{"formula": "cubic BaCrO6RuSr", "sg": "F-43m, #216", "xc": "DFT (r2SCAN)", "atomic volume [A^3/atom]": 12.2}
{"formula": "AgCrSe2", "sg": "R3m", "xc": "hybrid DFT (HSE06)", "theoretical lowest direct bandgap [eV]": 1.93, "expt.": "AgCrSe2 (R3m): smallest direct gap = 0.84 eV (film, 100 nm, optical absorption edge)"}
{"formula": "monoclinic Br2C2N2S", "sg": "P21/m, #11", "xc": "DFT (r2SCAN)", "enthalpy of formation [eV/atom]": 0.26}
{"formula": "cubic CO2", "sg": "Pa-3, #205", "xc": "DFT (PBEsol)", "density [g cm⁻³]": 1.50, "expt.": "density = 1.563 g/cm³ (dry ice)"}
{"formula": "cubic Laves phase Al2Lu", "xc": "DFT (r2SCAN)", "enthalpy of formation [eV/atom]": -0.54}
{"formula": "monoclinic Cr3Fe9O16", "sg": "C2/m, #12", "xc": "r²SCAN+U", "density [g cm⁻³]": 5.02, "energy above the lowest-energy combination of other phases [meV atom⁻¹]": 17}
{"formula": "triclinic Ca2O12Zr5", "sg": "P-1, #2", "xc": "DFT (r2SCAN)", "enthalpy of formation [eV/atom]": -3.64}
{"formula": "tetragonal Br4CsIn", "sg": "I41/a, #88", "xc": "DFT (PBE)", "magnetization M [μB per atom]": 0.00}
{"formula": "ZnB2C8N8", "sg": "P-3m1", "xc": "r²SCAN+rVV10", "density [g cm⁻³]": 1.73, "energy above the lowest-energy combination of other phases [meV atom⁻¹]": 556, "cohesive energy of the solid [eV/atom]": 5.80}
{"formula": "tetragonal Al3Cs2F13Rb2", "sg": "P4/mmm, #123", "xc": "DFT (r2SCAN)", "atomic volume [A^3/atom]": 15.3}
{"formula": "orthorhombic As2K3V", "sg": "Ibam, #72", "xc": "DFT (r2SCAN)", "magnetization M [μB per atom]": 0.33}
{"formula": "monoclinic B7Gd2Ir11", "sg": "Pm, #6", "xc": "DFT (r2SCAN)", "largest atomic magnetic moment [Bohr magnetons]": 7.12, "net magnetization [T]": 0.65, "absolute value of the spin polarization at E_F [%]": 9, "ferromagnetic stabilization energy relative to the lowest competing magnetic order [meV per magnetic atom]": 0.0}
{"formula": "tetragonal Co2Ge2Zr", "sg": "I4/mmm, #139", "xc": "DFT (r2SCAN)", "enthalpy of formation [eV/atom]": -0.41}
{"formula": "rhombohedral BaS8Ti6", "sg": "R-3, #148", "case": "spin-unpolarized", "xc": "DFT (PBE)", "enthalpy of formation [eV/atom]": -1.45}
{"formula": "Ca2MnSbO6", "sg": "P-1", "xc": "DFT (r2SCAN)", "enthalpy of formation [eV/atom]": -2.49}
{"formula": "tetragonal As2EuRh2", "sg": "I4/mmm, #139", "xc": "DFT (r2SCAN)", "atomic volume [A^3/atom]": 19.1}